Computed values

## TiMoCo2Si2 in Pmn21
GGA-PBE results
formation energy from the elements: -0.69 eV/atom

## SiTi9V4 in No. 194
GGA-PBE results
cell length a: 7.957 angstrom
unit-cell edge length c: 8.307 angstrom

## AlGa2InO6 in No. 146
GW (G0W0 from PBE) results
calculated Eg: 3.99 eV

## B2 SbTh
r²SCAN results
remark: without LO-TO splitting
highest Γ-point phonon frequency: 111 1/cm

## BaF6Sn in No. 10
r²SCAN results
formation energy from the elements: -3.00 eV/atom

## 24R-CSi, at 4 GPa
Tersoff (force field) results
cell volume per atom: 9.9 Å^3/atom
measured: CSi (24-layer polytype, R3m) at ambient pressure: volume = 10.37 Å³/atom (diffraction)

## O6RuSr2Zr in No. 12, +3% uniaxial strain along [100], other dimensions held
GGA-PBE results
DOS within ~0.2 eV of EF: 0.287 states/eV per atom
spin polarisation in the vicinity of the Fermi level: -99.42 %
largest local spin magnetic moment μ_spin: 1.103 μB
strain energy: 8.837 meV/atom
longitudinal stress in uniaxial tension (+) or compression (−): 7.108 GPa

## GeMgO3 in No. 148, on the lattice of MgSnO3
rigid-ion Morse (force field) results
elastic modulus C44: 20.95 GPa
Poisson's ratio νH in the Hill approximation: 0.295
vL (polycrystal): 5.487 km/s
aggregate shear-wave velocity VS: 2.958 km/s
Debye temperature (elastic): 436.2 K
measured: unstrained GeMgO3 (ilmenite structure, R-3): longitudinal speed of sound = 7.97 km/s (polycrystal), transverse speed of sound = 4.21 km/s (polycrystal)

## GaMoTa2 in No. 225
PET-OMat-S (machine-learned potential) results
elastic modulus C11: 164.1 GPa
elastic modulus C12: 202.4 GPa
elastic modulus C44: 75.06 GPa

## CdCoF4 in No. 65, on the lattice of MgCoF4
GGA-PBEsol results
min. optical phonon freq. at Γ (imag. as negative): -155.5 1/cm

## zinc-blende GaP in F-43m
HSE06@PBE results
calculated Eg: 2.30 eV
measured: band gap = 2.25 eV (zincblende, indirect)

## AlCuO2 in No. 99
GGA-PBEsol results
remark: doubtful
DOS within ~0.2 eV of EF: 0.323 states/eV per atom